Computed values

cubic AlPdZn2 [F-43m, no. 216] / vdW-DF / heat of formation -0.35 eV/atom
orthorhombic Al2Pt2Gd3 [Pbcm, no. 57] / PBE+U / unit-cell parameter a 5.784 Å / b 8.036 Å / unit-cell parameter c 13.68 Å
triclinic Zr2N2O [P1, no. 1], -4.5% uniaxial strain along [001] / PBE / unit-cell parameter a 5.537 Å / b 5.576 Å / unit-cell parameter c 9.799 Å / ρ_calc 5.923 g/cm^3 / nearest-neighbor distance averaged over all atoms 2.090 Å / distance from zirconium to the closest atom in its first coordination shell 2.053 Å
trigonal tin dioxide (SnO2) [P3221, no. 154] / LDA / atomic volume 14.0 Å^3/atom [measured: SnO2 (P42/mnm): volume 11.92 Å³/atom (diffraction)]
Sc2InAlN4 [P2/m] / mBJ / orientationally averaged effective hole mass (harmonic average) 0.533 mₑ
rhombohedral CuAl [R-3m, no. 166], +1.2% uniaxial strain along [0001] / PW91 / softest optical mode frequency at q = 0 (negative if unstable) 164.6 cm-1
PtCoSi2 [Pmn21] / PET-OMat-S (machine-learned potential) / atomic volume 13.6 Å^3/atom
trigonal PtRb2C2 [P-3m1, no. 164], on the lattice of K2PtC2 / PBE / electron effective mass 0.31 mₑ
monoclinic SnSi3O8 [C2, no. 5] / PBE (remark: doubtful) / orientationally averaged effective hole mass (harmonic average) 4.106 mₑ
rhombohedral In2TeSe [R3m, no. 160] / PET-MAD-S 1.6+D3(BJ) (machine-learned potential) / arithmetic mean of the Voigt and Reuss shear moduli 14.37 GPa / Hill Young's modulus E_H 36.57 GPa / C11 61.85 GPa / C12 19.98 GPa / C13 12.55 GPa / C33 37.20 GPa
rhombohedral TiHf4CN4 [R3m, no. 160], -1.5% biaxial strain in the (0001) plane / PBEsol / atomic volume 10.9 Å^3/atom
cristobalite-type BAsO4 [I-4], +1% biaxial strain in the (110) plane / PBEsol / (110) out-of-plane strain -0.660 %